According to mBEEF, tin replacing lead in SrPb<sub>2</sub>Te<sub>3</sub> (space group C2/m) (sublattice concentration 1/10) has a computed largest eigenvalue gap in the neighborhood of the Fermi level of 1.352 eV and a computed HOMO-LUMO energy gap ΔE<sub>HL</sub> of 1.352 eV.
According to TASK, tin replacing arsenic (site 5 of 5) in GaAl<sub>5</sub>As<sub>5</sub>Sb (space group Pm) (sublattice concentration 1/20) has a computed largest eigenvalue gap in the neighborhood of the Fermi level of 1.766 eV and a computed HOMO-LUMO energy gap ΔE<sub>HL</sub> of 0.000 eV.
According to HSE06, a neutral Sc vacancy (site 2 of 3) in YSc3In2N6 (space group C2) (36-atom cell) has a computed largest eigenvalue gap in the neighborhood of the Fermi level of 1.361 eV, a computed HOMO-LUMO energy gap ΔE<sub>HL</sub> of 0.000 eV, a total spin moment per cell of 2.999 μ_B and a max. atomic spin moment m<sub>s</sub> of 0.413 μ_B.
At the PBEsol level, Sn substituting for Bi (3-fold site) in Bi2OS2 (space group Cmc21) (1 in 12) (remark: doubtful: the moment doesn't fit the electron count, so bands are partly filled on this k-mesh) shows a computed largest eigenvalue gap in the neighborhood of the Fermi level of 0.839 eV and a computed HOMO-LUMO energy gap ΔE<sub>HL</sub> of 0.000 eV. Measurements on undoped Bi2OS2 (tetragonal layered, CeOBiS2 type, P4/nmm) find a band gap of 0.99 eV (powder, diffuse reflectance).
At the HISS level, a neutral vacancy on the sulfur sublattice (site 3 of 6) in Cd<sub>5</sub>Zn<sub>2</sub>S<sub>6</sub>Se (space group R3m) (42-site supercell) shows a computed largest eigenvalue gap in the neighborhood of the Fermi level of 2.428 eV and a computed HOMO-LUMO energy gap ΔE<sub>HL</sub> of 2.428 eV.
At the PBEsol level, selenium replacing sulfur in Mg<sub>3</sub>ZnS<sub>4</sub> (space group P-43m) (sublattice concentration 1/16) shows a computed largest eigenvalue gap in the neighborhood of the Fermi level of 2.770 eV and a computed HOMO-LUMO energy gap ΔE<sub>HL</sub> of 2.770 eV.
According to HISS, powellite (CaMoO<sub>4</sub>) has a computed largest eigenvalue gap in the neighborhood of the Fermi level of 5.795 eV and a computed HOMO-LUMO energy gap ΔE<sub>HL</sub> of 5.795 eV. When it is measured, the band gap is 4.76 eV (single crystal, optical absorption edge).
According to HSE06, aluminum replacing indium (site 1 of 3) in Sc<sub>5</sub>In<sub>3</sub>N<sub>8</sub> (space group R3m) (sublattice concentration 1/9) (remark: doubtful: the cell isn't fully relaxed) has a computed largest eigenvalue gap in the neighborhood of the Fermi level of 1.836 eV and a computed HOMO-LUMO energy gap ΔE<sub>HL</sub> of 1.836 eV.
According to HSE06, an Ag dopant on a Zn site in stannite-type ZnCu$_{2}$GeS$_{4}$ (sublattice concentration 1/5) has a computed largest eigenvalue gap in the neighborhood of the Fermi level of 1.724 eV and a computed HOMO-LUMO energy gap ΔE<sub>HL</sub> of 0.000 eV. Experimentally, undoped ZnCu2GeS4 (stannite, I-42m) has a band gap of 2.25 eV (300 K, direct).
At the mTASK level, In<sub>7</sub>GaP<sub>7</sub>As (space group Pm) shows a computed largest eigenvalue gap in the neighborhood of the Fermi level of 1.611 eV and a computed HOMO-LUMO energy gap ΔE<sub>HL</sub> of 1.611 eV.
According to DD-r2SCANH, ruthenium replacing magnesium in akimotoite (MgSiO<sub>3</sub>) (space group R-3) (sublattice concentration 1/14) has a computed largest eigenvalue gap in the neighborhood of the Fermi level of 6.855 eV and a computed HOMO-LUMO energy gap ΔE<sub>HL</sub> of 6.855 eV. Experiment gives undoped MgSiO3 (enstatite, Pbca) a band gap of 8.8 eV (300 K, normal-incidence specular reflectance).
At the r2SCAN+rVV10 level, neutral antisite hafnium on the tin sublattice (site 1 of 2) in HfSnS<sub>4</sub> (space group P3m1) (48-site supercell) shows a computed largest eigenvalue gap in the neighborhood of the Fermi level of 0.911 eV and a computed HOMO-LUMO energy gap ΔE<sub>HL</sub> of 0.911 eV.
According to TASK, a neutral vacancy on the zirconium sublattice in SnZrCl<sub>6</sub> (space group R-3) (32-site supercell) has a computed largest eigenvalue gap in the neighborhood of the Fermi level of 1.506 eV and a computed HOMO-LUMO energy gap ΔE<sub>HL</sub> of 0.000 eV.
At the HSE06 level, Ga3PAsSb (space group Pmn21) shows a computed largest eigenvalue gap in the neighborhood of the Fermi level of 0.910 eV and a computed HOMO-LUMO energy gap ΔE<sub>HL</sub> of 0.910 eV.
According to HSE06, a neutral interstitial lithium atom in KAuO<sub>2</sub> (space group Cmcm) (48-site supercell) has a computed largest eigenvalue gap in the neighborhood of the Fermi level of 2.487 eV, a computed HOMO-LUMO energy gap ΔE<sub>HL</sub> of 0.096 eV, a total spin moment per cell of 1 μ_B and a max. atomic spin moment m<sub>s</sub> of 0.127 μ_B.
According to WC, Ge substituting for In in InNbO4 (space group Pnc2) (1 in 4) has a computed largest eigenvalue gap in the neighborhood of the Fermi level of 2.835 eV and a computed HOMO-LUMO energy gap ΔE<sub>HL</sub> of 0.000 eV.
At the DSH level, Zn<sub>8</sub>S<sub>5</sub>SeTe<sub>2</sub> (space group P3m1) shows a computed largest eigenvalue gap in the neighborhood of the Fermi level of 1.547 eV and a computed HOMO-LUMO energy gap ΔE<sub>HL</sub> of 1.547 eV.
According to r2SCAN, a neutral vacancy on the sulfur sublattice in La<sub>2</sub>OS<sub>2</sub> (space group Ibam) (30-site supercell) (remark: doubtful: the moment doesn't fit the electron count, so bands are partly filled on this k-mesh) has a computed largest eigenvalue gap in the neighborhood of the Fermi level of 1.650 eV and a computed HOMO-LUMO energy gap ΔE<sub>HL</sub> of 0.000 eV.
At the LDA level, LiTaO<sub>3</sub> (space group Cmcm) shows a computed largest eigenvalue gap in the neighborhood of the Fermi level of 3.518 eV and a computed HOMO-LUMO energy gap ΔE<sub>HL</sub> of 3.518 eV. In experiments on LiTaO3 (R3c), the band gap is 4.7 eV.
According to MS0, chromium replacing germanium in stannite Cu<sub>2</sub>CdGeSe<sub>4</sub> (space group I-42m) (sublattice concentration 1/5) has a computed largest eigenvalue gap in the neighborhood of the Fermi level of 0.387 eV and a computed HOMO-LUMO energy gap ΔE<sub>HL</sub> of 0.387 eV. When undoped Cu2CdGeSe4 (I-42m) is measured, the band gap is 1.14 eV (powder, external quantum efficiency edge).
According to HSE06, lutetium replacing strontium in SrZnF<sub>4</sub> (space group C2/c) (sublattice concentration 1/4) has a computed largest eigenvalue gap in the neighborhood of the Fermi level of 5.840 eV, a computed HOMO-LUMO energy gap ΔE<sub>HL</sub> of 0.457 eV, a total spin moment per cell of 1 μ_B and a max. atomic spin moment m<sub>s</sub> of 0.358 μ_B.
According to HSE06, cubic BaSnO<sub>3</sub> (space group Pm-3m) has a computed largest eigenvalue gap in the neighborhood of the Fermi level of 2.519 eV and a computed HOMO-LUMO energy gap ΔE<sub>HL</sub> of 2.519 eV. As measured, it has a band gap of 3.0 eV (cubic perovskite, indirect, approximate).
At the r2SCAN+D3(BJ) level, germanium replacing oxygen (site 1 of 3) in Ta<sub>2</sub>O<sub>5</sub> (space group Pmmn) (doped with 10% germanium) (remark: doubtful: the moment doesn't fit the electron count, so bands are partly filled on this k-mesh) shows a computed largest eigenvalue gap in the neighborhood of the Fermi level of 0.240 eV and a computed HOMO-LUMO energy gap ΔE<sub>HL</sub> of 0.000 eV. Experiment gives undoped Ta2O5 (phase not stated) a band gap of 4.0 eV (approximate).
According to HSE06, C substituting for P (site 1 of 6) in InAlP2 (space group Pm) (1 in 12) has a computed largest eigenvalue gap in the neighborhood of the Fermi level of 1.880 eV and a computed HOMO-LUMO energy gap ΔE<sub>HL</sub> of 0.000 eV. Experiment gives Al0.5In0.5P (alloy, F-43m) a smallest direct gap of 2.69 eV (film, 5 K).